Calculated properties

r2SCAN predicts that AuGa3 [Pm-3n] has a unit cell dimension a of 5.207 Å, a crystallographic density D_x of 9.552 g/cc, a ⟨d_NN⟩ of 2.680 Å, a shortest center-to-vertex distance in the Au coordination polyhedron of 2.911 Å and a distance from Au to its farthest first-shell neighbor of 2.911 Å.
PBE+D3(BJ) predicts that VPt2Se4Te2 [P-3m1] has a unit cell dimension a of 3.810 Å, a unit-cell edge length c of 15.47 Å, a crystallographic density D_x of 8.643 g/cc, a ⟨d_NN⟩ of 2.581 Å, a shortest center-to-vertex distance in the Te coordination polyhedron of 2.619 Å and a distance from Te to its farthest first-shell neighbor of 2.619 Å.
LDA predicts that MnFeCo3Pd3 [Pmmm] has a unit cell dimension a of 3.612 Å, a b-axis length of 3.643 Å, a unit-cell edge length c of 7.256 Å, a crystallographic density D_x of 10.55 g/cc, a ⟨d_NN⟩ of 2.515 Å and a shortest center-to-vertex distance in the Pd coordination polyhedron of 2.519 Å.
PBEsol gives zirconium orthogermanate [I-4m2] (at 6 GPa) a unit cell dimension a of 3.778 Å, a unit-cell edge length c of 10.12 Å, a crystallographic density D_x of 5.240 g/cc and a ⟨d_NN⟩ of 1.914 Å.
PBE gives Mg5LaY4 [P4/mmm] a unit cell dimension a of 3.817 Å, a unit-cell edge length c of 19.33 Å, a crystallographic density D_x of 3.633 g/cc, a ⟨d_NN⟩ of 3.303 Å, a shortest center-to-vertex distance in the La coordination polyhedron of 3.435 Å and a distance from La to its farthest first-shell neighbor of 3.995 Å.
PBE gives AuHgPb8 [C222] (+1.5% equibiaxial strain in (010)) a unit cell dimension a of 7.354 Å, a b-axis length of 12.15 Å, a unit-cell edge length c of 7.068 Å, a crystallographic density D_x of 10.81 g/cc, a ⟨d_NN⟩ of 3.029 Å and a shortest center-to-vertex distance in the Hg coordination polyhedron of 3.133 Å.
PBEsol gives cadmium metagermanate [R-3c] (+1% equibiaxial strain in (0001)) a unit cell dimension a of 5.332 Å, a unit-cell edge length c of 12.84 Å, a crystallographic density D_x of 7.343 g/cc, a ⟨d_NN⟩ of 1.985 Å, a shortest center-to-vertex distance in the O coordination polyhedron of 1.931 Å and a distance from O to its farthest first-shell neighbor of 1.931 Å. Measurements on unstrained CdGeO3 (diopside type, C2/c) find a density of 5.7 g/cm³ (direct density measurement).
PBEsol predicts that Fe4Co3Pt [Cmmm] (+2% uniaxial deformation along [010]) has a unit cell dimension a of 6.220 Å, a b-axis length of 7.850 Å, a unit-cell edge length c of 3.843 Å, a crystallographic density D_x of 10.54 g/cc, a ⟨d_NN⟩ of 2.441 Å and a shortest center-to-vertex distance in the Fe coordination polyhedron of 2.383 Å.
PBEsol predicts that Li4TaCo3O8 [R-3m] (-3% uniaxial deformation along [0001]) has a unit cell dimension a of 5.859 Å, a unit-cell edge length c of 14.23 Å, a crystallographic density D_x of 6.044 g/cc, a ⟨d_NN⟩ of 2.017 Å, a shortest center-to-vertex distance in the Li coordination polyhedron of 2.049 Å and a distance from Li to its farthest first-shell neighbor of 2.142 Å.
PBE predicts that barium manganese arsenide [I4/mmm] (opposite spins on successive (001) layers) has a unit cell dimension a of 3.897 Å, a unit-cell edge length c of 13.47 Å, a crystallographic density D_x of 6.442 g/cc and a ⟨d_NN⟩ of 2.606 Å. In experiments on BaMn2As2 (tetragonal ThCr2Si2-type, I4/mmm), a = 4.169, c = 13.473 Å (single crystal, 293 K, single-crystal x-ray diffraction).
PBE+U gives K3Na3MnO4 [P63mc] a unit cell dimension a of 8.065 Å and a unit-cell edge length c of 6.578 Å.
PBE gives ordered AlAs0.75Sb0.25 [Cm] (+0.5% equibiaxial strain in (010)) a unit cell dimension a of 13.80 Å, a b-axis length of 4.132 Å, a unit-cell edge length c of 7.209 Å, a crystallographic density D_x of 3.729 g/cc, a ⟨d_NN⟩ of 2.511 Å and a shortest center-to-vertex distance in the As coordination polyhedron of 2.472 Å.
PBE predicts that ordered InP0.2Sb0.8 [R3m] has a unit cell dimension a of 4.600 Å, a unit-cell edge length c of 56.36 Å, a crystallographic density D_x of 5.269 g/cc and a ⟨d_NN⟩ of 2.781 Å.
PBE predicts that B20 MnSi [P213] has a unit cell dimension a of 4.518 Å, a crystallographic density D_x of 5.980 g/cc, a ⟨d_NN⟩ of 2.279 Å, a shortest center-to-vertex distance in the Si coordination polyhedron of 2.279 Å and a distance from Si to its farthest first-shell neighbor of 2.793 Å. When it is measured, a = 4.556 Å (B20 cubic, 300 K) and the density is 5.82 g/cm³.
PBE gives raspite (lead tungsten oxide) a unit cell dimension a of 5.697 Å, a b-axis length of 5.080 Å, a unit-cell edge length c of 13.93 Å, a crystallographic density D_x of 7.961 g/cc, a ⟨d_NN⟩ of 1.943 Å and a β (conventional cell) of 109.7 degrees. In the lab, it shows a = 5.567, c = 13.577 Å (single crystal, single-crystal X-ray diffraction, on the paper's own axes) and a density of 8.46 g/cm³ (raspite, monoclinic, 298 K).
PBEsol gives MoSb2 [Pnnm] (+1.6% equibiaxial strain in (001)) a unit cell dimension a of 6.392 Å, a b-axis length of 6.977 Å, a unit-cell edge length c of 3.016 Å, a crystallographic density D_x of 8.381 g/cc, a ⟨d_NN⟩ of 2.742 Å and a shortest center-to-vertex distance in the Sb coordination polyhedron of 2.742 Å.
PBE gives Fe2Co2PtNi3 [P4mm] a unit cell dimension a of 3.629 Å, a unit-cell edge length c of 7.173 Å, a crystallographic density D_x of 10.56 g/cc and a ⟨d_NN⟩ of 2.506 Å.
r2SCAN predicts that SrCu2As2 [P-3m1] has a unit cell dimension a of 4.055 Å, a unit-cell edge length c of 7.243 Å, a crystallographic density D_x of 5.871 g/cc, a ⟨d_NN⟩ of 2.536 Å, a shortest center-to-vertex distance in the Cu coordination polyhedron of 2.390 Å and a distance from Cu to its farthest first-shell neighbor of 2.450 Å.
PBEsol gives SrPbTi2O6 [Amm2] (-1% equibiaxial strain in (001)) a unit cell dimension a of 3.854 Å, a b-axis length of 7.699 Å, a unit-cell edge length c of 8.179 Å, a crystallographic density D_x of 6.658 g/cc, a ⟨d_NN⟩ of 2.011 Å and a shortest center-to-vertex distance in the Pb coordination polyhedron of 2.484 Å.
PBE gives cubic strontium titanium trioxide (at 3 GPa) a unit cell dimension a of 3.919 Å, a crystallographic density D_x of 5.063 g/cc and a ⟨d_NN⟩ of 2.122 Å. Experiment gives SrTiO3 (cubic perovskite, Pm-3m) at ambient pressure a = 3.905 Å (single crystal, XRD). Experiment gives SrTiO3 (tausonite, cubic perovskite, Pm-3m) at ambient pressure a density of 5.12 g/cm³.
PBEsol predicts that barium ferroniobate [P4/mmm] (-2% equibiaxial strain in (110)) (remark: not the ground state) has a unit cell dimension a of 3.978 Å, a unit-cell edge length c of 8.096 Å, a crystallographic density D_x of 6.734 g/cc, a ⟨d_NN⟩ of 2.126 Å, a shortest center-to-vertex distance in the O coordination polyhedron of 1.953 Å and a distance from O to its farthest first-shell neighbor of 2.095 Å.
PBEsol gives B8 aluminum monophosphide (+0.5% equibiaxial strain in (0001)) a unit cell dimension a of 3.588 Å, a unit-cell edge length c of 5.742 Å, a crystallographic density D_x of 3.007 g/cc, a ⟨d_NN⟩ of 2.520 Å, a shortest center-to-vertex distance in the P coordination polyhedron of 2.520 Å and a distance from P to its farthest first-shell neighbor of 2.520 Å. In the lab, unstrained AlP (F-43m) shows a density of 2.424 g/cm³.
PBE predicts that Hg4Zn4S7Se [P3m1] (-3% uniaxial deformation along [0001]) has a unit cell dimension a of 4.089 Å, a unit-cell edge length c of 26.05 Å, a crystallographic density D_x of 6.020 g/cc, a ⟨d_NN⟩ of 2.439 Å, a shortest center-to-vertex distance in the Zn coordination polyhedron of 2.329 Å and a distance from Zn to its farthest first-shell neighbor of 2.482 Å.
PBE+U predicts that GdPrIn [Pnma] has a unit cell dimension a of 6.980 Å, a b-axis length of 5.222 Å and a unit-cell edge length c of 10.23 Å.